First-principles data

crystal, symmetry, case, functional, remark, net magnetic moment [μB per atom], observed
IrAg, R-3m, -, PBEsol, -, 0.00, -
Pb2Cr2Te5, P-3m1, -, rVV10, -, 0.69, -
NbZrVN3, Fmm2, -, r2SCAN, -, 0.00, -
TaReS4, P-6m2, -, PBE, -, 0.05, -
Rb2Fe6O7, Pnnm, -, PBE+U, -, 0.00, -
Ni, Im-3m, -, LDA (VWN), -, 0.44, "Ni (bcc, Im-3m): saturation moment per atom = 0.52 μB (film, grown on GaAs(100), thickness up to 3.5 nm)"
chromium(III) chloride, -, "two-dimensional structure, +2% equibiaxial in-plane strain", LDA, -, 0.75, -
Fe3Co3Mg2C2, P4mm, "ε_[110] = +1%, uniaxial", BLYP, -, 0.51, -
Pb2FeNbO6, Pmm2, ferromagnetic, B3LYP, "doubtful: the run may have ended in a false, metastable or unconverged electronic or spin state", 0.43, -
NaCrMn3O8, P-1, -, PBE, -, 0.00, -
cobalt metavanadate, C2/m, -, PBEsol, -, 0.33, "saturation moment per atom = 0.5 μB (powder, in a saturating field, 2 K, SQUID-VSM)"
MnTi2PbO6, R3, -, LDA, -, 0.50, -
manganese silicon nitride, Cm, -, HSEsol, -, 0.00, -
WRhCo2, P4/mmm, -, PBE, -, 0.17, -
FePtPd2, Fm-3m, -, PBE, -, 0.99, -
ferrite (iron), -, -, WC, -, 2.15, saturation moment per atom = 2.2 μB (bulk)
MnClI, -, two-dimensional structure, HSE06, not the ground state, 1.67, -
C14 Laves phase NbFe2, P63/mmc, +1% (0001) biaxial strain, WC, -, 0.74, -
SrPbRu2O6, I-42m, +1% (001) biaxial strain, PBE, -, 0.35, -
RuCoSi2, P21, -, PBE, -, 0.24, -
CrTa2VO8, Cmmm, -, r2SCAN, -, 0.00, -
holmium diboride, P6/mmm, -, PBE+U, -, 1.36, "net moment = 3 μB/atom (in a field of 5 T, at 2 K, by magnetisation, on a single crystal)"
Ti2ReMoS8, P3m1, -, r2SCAN, "doubtful: the run may have ended in a false, metastable or unconverged electronic or spin state", 0.00, -
MnLi, Pm-3m, at the lattice parameters of MnV, r2SCAN, -, 1.80, -
MoSTe, -, "two-dimensional structure, at the lattice parameters of HfSTe", LDA, -, 0.00, -
VAu4, I4/m, +2.4% (110) biaxial strain, PBE, -, 0.42, "unstrained VAu4 (I4/m): saturation moment per atom = 0.2 μB (0 K, approximate value, ordered alloy)"
Fe3Ni2, C2/m, "ε_[001] = -1.5%, uniaxial", PBE, -, 1.80, "unstrained Fe0.6Ni0.4 (alloy, Fm-3m): saturation moment per atom = 1.673 μB (5 K, SQUID magnetometry)"
Fe2MnNi, P3m1, -, PBE, -, 0.56, -
Fe3Co2Ni, Cmmm, on the lattice of Fe3Co2Pd, PBE, -, 2.15, -
alpha′-NaV2O5, -, orthorhombic Pmmn starting cell, PBE, -, 0.12, -
CaLaNiO4, Cmcm, -, PBE+U, -, 0.14, -
CrPS4, C2/m, spins ferromagnetic, r2SCAN, -, 0.50, -